DFT results

MgSr₂BaSi₂O₈ (space group P-3m1)
functional: HSE06
mean atomic volume: 13.1 Å³ per atom

Bi₃Pt₄La₄Sb (space group Imm2)
functional: PBEsol
mean atomic volume: 25.5 Å³ per atom

Ca₃Se₂Te (space group P-3m1)
functional: PET-OMAD-S (machine-learned potential)
mean atomic volume: 27.1 Å³ per atom

In₂Pd (space group I4/mcm)
functional: HSE12
mean atomic volume: 20.6 Å³ per atom

Hf2MoAu (space group Fm-3m)
functional: r2SCAN-L
mean atomic volume: 18.7 Å³ per atom

beta-As2Te3 (space group R-3m), -4.5% uniaxial strain along [0001]
functional: HSE06+D3(BJ)
mean atomic volume: 25.4 Å³ per atom
measured: unstrained As2Te3 (C2/m): volume 28.45 Å³/atom (diffraction)

BeCN₂ (space group I-4m2), under an applied pressure of 5 GPa
functional: PBEsol
mean atomic volume: 9.0 Å³ per atom

BiLiK₂ (space group Cmcm)
functional: MS0
mean atomic volume: 37.4 Å³ per atom

Ge2SeS (space group Pmc21)
functional: LDA
remark: doubtful: it relaxed to a cell whose proportions differ from the given one's by over 8%
mean atomic volume: 20.4 Å³ per atom

Sn₂Ge₃S₂Se₃ (space group R3m), under an applied pressure of 0.5 GPa
functional: PBEsol
mean atomic volume: 22.3 Å³ per atom

InSbSnS (space group R3m)
functional: PET-OMat-S (machine-learned potential)
mean atomic volume: 31.9 Å³ per atom

Zn₂LaBaGe₂ (space group P-3m1)
functional: LAK
mean atomic volume: 26.5 Å³ per atom